{"compound": "potassium barium tin sulfide (K₂BaSn₂S₄)", "space_group": "No. 12", "method": "r2SCAN+rVV10", "hole mass (along b) [m_e]": 0.26, "hole mass (at 3° from a) [m_e]": 1.5, "hole mass (at 3° from the normal to the ab plane) [m_e]": 12}
{"compound": "RbAgTcCl6", "space_group": "P-31c", "method": "r2SCAN+rVV10 shifted to the HSE06 gap", "calculated onset above band gap [eV]": 0.00, "onset of direct absorption at 10 per μm [eV]": 2.75, "direct absorption at 589 nm [per μm]": 0.00, "efficiency of an ideal solar cell 0.5 μm thick by direct absorption [%]": 7.8}
{"compound": "cobalt iron fluoride (CoFeF₆)", "space_group": "No. 2", "method": "r2SCAN+U shifted to the HSE06 gap", "onset of direct absorption at 1 per μm [eV]": 3.96, "calculated onset above band gap [eV]": 0.10, "onset of direct absorption at 10 per μm [eV]": 4.33, "direct absorption at 589 nm [per μm]": 0.00, "efficiency of an ideal solar cell 0.5 μm thick by direct absorption [%]": 0.0}
{"compound": "IPmS", "space_group": "No. 166", "method": "r2SCAN+rVV10", "formation energy [eV per atom]": -2.1}
{"compound": "C₁₆H₄₈Si₈", "space_group": "No. 2", "method": "r2SCAN+rVV10", "electron density of states mass [m_e]": 10, "effective density of conduction states at 300 K [per cm³]": 8.2e+20, "distance to the next conduction band [eV]": 0.24, "hole mass [m_e]": 12, "hole density of states mass [m_e]": 9.9, "effective density of valence states at 300 K [per cm³]": 7.8e+20}
{"compound": "Li2UZr2Se6", "space_group": "C2/m", "method": "r²SCAN", "formation energy [eV per atom]": -1.6}
{"compound": "C₁₈H₂₀Cl₆N₂Si₂", "space_group": "No. 2", "experiment": "volume 12.98 Å³/atom (273 K, diffraction)", "method": "r2SCAN+rVV10", "volume [Å³ per atom]": 12}
{"compound": "intermetallic Sc₄NiAg₃", "space_group": "No. 123", "method": "r²SCAN", "nearest neighbours (Sc–Ni) [Å]": 2.77, "nearest neighbours (Sc–Ag) [Å]": 2.94}
{"compound": "palladium chromium iridium oxide (PdCrIrO₆)", "space_group": "No. 163", "method": "r²SCAN", "mean Bader basin volume (Pd) [Å³]": 11.8, "mean Bader basin volume (Cr) [Å³]": 6.8, "mean Bader basin volume (Ir) [Å³]": 11.0, "mean Bader basin volume (O) [Å³]": 10.4}
{"compound": "Rh2O3(II)-type Al₂O₃", "method": "r²SCAN", "elastic constant (C11) [GPa]": 441, "elastic constant (C12) [GPa]": 164, "elastic constant (C13) [GPa]": 159, "elastic constant (C22) [GPa]": 516, "elastic constant (C23) [GPa]": 97.8, "elastic constant (C33) [GPa]": 507}
{"compound": "C₂₆H₄₀FeN₂O₂", "space_group": "No. 2", "method": "r2SCAN+rVV10", "nearest neighbours (H–C) [Å]": 1.08, "nearest neighbours (C–O) [Å]": 1.24, "nearest neighbours (N–C) [Å]": 1.36, "nearest neighbours (C–C) [Å]": 1.42, "nearest neighbours (Fe–C) [Å]": 2.03}
{"compound": "PtSe₂TeY₄", "space_group": "No. 10", "method": "r2SCAN+rVV10", "states at the Fermi level [per eV per atom]": 0.55}